| compound | space group | case | method | remark | highest phonon wavenumber at q = 0 (without LO–TO splitting) [cm-1] | expt. |
|---|---|---|---|---|---|---|
| Y2Pd4SnSi3 (yttrium palladium tin silicide) | Amm2 | - | PET-OMat-S (machine-learned potential) | without LO-TO splitting | 416 | - |
| Pd2AgAu intermetallic | P2/m | - | EAM (force field) | without LO-TO splitting | 197 | - |
| HfTiNbPd intermetallic | P4mm | - | SevenNet-0 (machine-learned potential) | doubtful: it relaxed to a cell whose proportions differ from the given one's by over 8%; without LO-TO splitting | 199 | - |
| Li2BaSnO4 (lithium barium tin oxide) | I-42m | on the lattice of Li2BaGeO4 | DFT (PBEsol) | without LO-TO splitting | 642 | - |
| CuHg2BSe2S2 | Pmn21 | - | DFT (r2SCAN) | without LO-TO splitting | 646 | - |
| Na8SF6 | R-3 | - | PET-MAD-S 1.6 (machine-learned potential) | without LO-TO splitting | 337 | - |
| MgLaCuP2 | P3m1 | - | DFT (LDA) | without LO-TO splitting | 387 | - |
| SrCaNi2Zn | Imm2 | on the lattice of SrCaPd2Zn | DFT (PBEsol) | without LO-TO splitting | 222 | - |
| FePb2 | I4/mcm | - | PET-OMat-S (machine-learned potential) | without LO-TO splitting | 135 | - |
| LiCdInSe3 (lithium cadmium indium selenide) | Cm | +2.4% biaxial strain in the (001) plane | DFT (PBEsol) | without LO-TO splitting | 373 | - |
| Sc3SbSe2Te4 | R3m | - | rVV10 | without LO-TO splitting | 242 | - |
| Hf3TiCN3 | Pm-3m | - | DFT (PBEsol) | without LO-TO splitting | 612 | - |
| Ag2HgGeSSe3 | Cm | +0.5% biaxial strain in the (001) plane | DFT (PBEsol) | without LO-TO splitting | 338 | - |
| CaNiC2 (calcium nickel carbide) | Amm2 | - | DFT (LDA) | without LO-TO splitting | 1536 | - |
| Ge4C | R3m | +3% biaxial strain in the (0001) plane, other dimensions held | DFT (PBEsol) | without LO-TO splitting | 618 | - |
| Rb2GeClBr3 | Immm | - | hybrid DFT (HSE06) | without LO-TO splitting | 124 | - |
| VRuCo2 intermetallic | P4/mmm | - | DFT (LDA) | without LO-TO splitting | 250 | - |
| titanium(IV) selenide | P63mc | +1.6% biaxial strain in the (0001) plane, other dimensions held | rVV10 | without LO-TO splitting | 279 | - |
| AgInI4 (silver indium iodide) | I-4 | - | PBEsol+D3 | without LO-TO splitting | 183 | - |
| CuCd2GaSe4 (copper cadmium gallium selenide) | I-4 | - | DFT (PBEsol) | without LO-TO splitting | 241 | - |
| BaCaSnO4 | Cmcm | - | hybrid DFT (HSE06) | without LO-TO splitting | 785 | - |
| Mn3Ni2 intermetallic | Immm | - | DFT (PBEsol) | without LO-TO splitting | 324 | - |
| CsCuC2 (cesium copper carbide) | P4/mmm | - | DFT (r2SCAN) | without LO-TO splitting | 1984 | CsCuC2 (P42/mmc): highest zone-centre phonon 1945 cm⁻¹ (powder, Raman) |
| Ti3RuAl2 intermetallic | P4/mmm | - | MACE-MPA-0 (machine-learned potential) | without LO-TO splitting | 302 | - |
| K2BaTa2O7 (potassium barium tantalum oxide) | I4/mmm | at 4 GPa | DFT (r2SCAN) | without LO-TO splitting | 837 | - |
| Ga2Al2N3P | Cmm2 | - | DFT (PBEsol) | without LO-TO splitting | 595 | - |
| K4Na2AsP | P-6m2 | - | DFT (PBEsol) | without LO-TO splitting | 171 | - |
| HfSn2O6 (hafnium tin oxide) | P-31m | +2.4% uniaxial strain along [0001], other dimensions held | DFT (r2SCAN) | without LO-TO splitting | 701 | - |
| Sc2HfMn intermetallic | P4/mmm | - | MACE-MPA-0 (machine-learned potential) | without LO-TO splitting | 170 | - |
| Hf3Zn2In intermetallic | P4/mmm | +1% uniaxial strain along [001], other dimensions held | PET-OMat-S (machine-learned potential) | without LO-TO splitting | 174 | - |
| Pt3Au6ZnHg2 intermetallic | Cmm2 | - | PET-OMat-S (machine-learned potential) | without LO-TO splitting | 154 | - |
| Sc2ZrIn | P4/mmm | +2% biaxial strain in the (001) plane | hybrid DFT (HSE06) | without LO-TO splitting | 217 | - |